crystal & space group & theory & V/N [Å³/atom] & observed \\
\hline
Zn3Mg2Se5 & No. 160 & DFT-r2SCAN & 24.1 & - \\
Ca3Dy3B5O15 & No. 186 & DFT-PBEsol & 10.7 & - \\
FeNi3O4 & No. 69 & r2SCAN+U & 9.4 & - \\
ThSrN2 & No. 166 & r2SCAN+rVV10 & 18.1 & - \\
Ca2Pd2Cd & Immm & DFT-r2SCAN & 22.6 & - \\
Ga2TcLi & No. 139 & DFT-r2SCAN & 13.5 & - \\
CsAsH2 & Amm2 & r2SCAN+rVV10 & 22.9 & - \\
LiScAu2 & Fm-3m & DFT-r2SCAN & 17.4 & - \\
Ba2Na2OTe2 & No. 139 & r2SCAN+rVV10 & 29.7 & - \\
Dy2ZrS4 & Cmmm & DFT-PBEsol & 22.0 & - \\
Nb6C3P2Cl2 & P-3m1 & r2SCAN+rVV10 & 14.8 & - \\
alpha-LiSiON & - & DFT-r2SCAN & 9.8 & - \\
RhMg2H7 & No. 166 & DFT-r2SCAN & 10.0 & - \\
TiSc3S4 & No. 221 & DFT-r2SCAN & 17.4 & - \\
TcIr2 & P2/m & DFT-r2SCAN & 14.2 & - \\
VK3O4 & No. 121 & DFT-r2SCAN & 18.5 & volume 17.82 Å³/atom (diffraction) \\
Li4ICl3 & Pm-3m & r2SCAN+rVV10 & 19.4 & - \\
Sc2ZrS4 & C2/m & DFT-r2SCAN & 19.9 & - \\
LaMg2I7 & C2/m & HSE06+D3 & 34.5 & - \\
SrCrF8 & P2/m & r2SCAN+rVV10 & 14.9 & - \\
Ti2SeS2 & No. 2 & DFT-r2SCAN & 18.7 & - \\
Ca2P2Se6 & No. 14 & r2SCAN+rVV10 & 24.7 & volume 24.90 Å³/atom (diffraction) \\
Ni2Ba3As2H4 & No. 139 & DFT-r2SCAN & 19.9 & - \\
Ni2SrSi2 & No. 139 & DFT-r2SCAN & 16.7 & - \\
Ba2SrCd2As4 & C2/m & r2SCAN+rVV10 & 28.3 & - \\
LaNaO2 & No. 129 & DFT-r2SCAN & 20.1 & - \\
K4PdH4Te & P4/mmm & DFT-r2SCAN & 26.7 & - \\
Hg3O2 & P-1 & rev-vdW-DF2 & 18.6 & - \\
Ru3TlTe3 & No. 176 & r2SCAN+rVV10 & 23.9 & - \\
Ti2ZrO & No. 65 & DFT-r2SCAN & 14.8 & - \\
PbLi6Si2 & No. 164 & DFT-PBEsol & 15.7 & - \\
Ni2BaP2 & No. 139 & DFT-r2SCAN & 18.4 & - \\